[r2SCAN+rVV10] eta-Hf3N2: calculated bandgap energy = 0.00 eV
[r2SCAN meta-GGA] calciotantite (CaTa4O11): calculated bandgap energy = 4.09 eV; vs measured: band gap = 4.4 eV (powder)
[HSE06 hybrid DFT] monoclinic Cu3POSe3 [Cm]: calculated bandgap energy = 1.39 eV
[HSE06 hybrid DFT] monoclinic Ca2Ta2O7 [P21]: calculated bandgap energy = 4.92 eV
[DD-RSH-CAM with spin-orbit coupling] orthorhombic RuC4O4 [Ibam]: calculated bandgap energy = 4.31 eV
[HSE06 hybrid DFT] Sr2CdZnS4 [I-42m]: calculated bandgap energy = 2.65 eV
[HSE06 hybrid DFT] monoclinic Zn15TcO16 [Cm]: calculated bandgap energy = 0.91 eV
[r2SCAN meta-GGA] Li3GdP2 [P-3m1]: calculated bandgap energy = 0.56 eV
[DFT (PBEsol)] orthorhombic MgGa2Al [Pnma]: calculated bandgap energy = 0.00 eV
[HSE06 hybrid DFT] tetragonal Cd5Al2Te8 [I-4m2]: calculated bandgap energy = 1.98 eV
[HSE06 hybrid DFT] tetragonal KAgTe [P4/nmm]: calculated bandgap energy = 1.62 eV
[HSE06+D3] Hg4CdSe5 [I-4m2]: calculated bandgap energy = 0.18 eV
[HSE06 hybrid DFT] orthorhombic CsHgScTe3 [Cmcm]: calculated bandgap energy = 1.50 eV
[HSE06 hybrid DFT] rhombohedral AgHf4N3 [R-3m]: calculated bandgap energy = 0.00 eV
[HSE06 hybrid DFT] rhombohedral LuGa(BO3)2 [R-3]: calculated bandgap energy = 6.93 eV
[r2SCAN+rVV10] monoclinic Ag8In7HfTe8Se8 [C2]: calculated bandgap energy = 0.00 eV